According to PBE+D3(BJ), BrInLiP (R3m, No. 160) has an electron effective mass m* of 0.43 m_0.
At the PBE level, AlKO₆ScTa (P4mm, No. 99) (remark: doubtful) shows an electron effective mass m* of 0.46 m_0.
At the GFN1-xTB (tight binding) level, ordered Ge₀.₅Si₂.₅N₄ (I4̄, No. 82) ((110)-plane biaxial strain: -2%) shows an electron effective mass m* of 0.99 m_0.
According to LDA, monoclinic CDP (P2₁/m, No. 11) has an electron effective mass m* of 0.46 m_0.
According to r2SCAN, a sheet of Ga3TeSeS (+0.75% biaxial strain in its plane) has an electron effective mass m* of 0.21 m_0.
According to GLLB-SC, Bi₃GeSbTe₇ (P3m1, No. 156) has an electron effective mass m* of 0.14 m_0.
According to PBEsol, wurtzite zinc(II) sulfide has an electron effective mass m* of 0.17 m_0. When it is measured, the electron mass is 0.28 m_e (experimental value quoted from Madelung's 1992 compilation).
At the PBE level, zinc metatitanate (R3̄, No. 148) (fixed CdTiO₃ cell) (remark: doubtful) shows an electron effective mass m* of 2.99 m_0.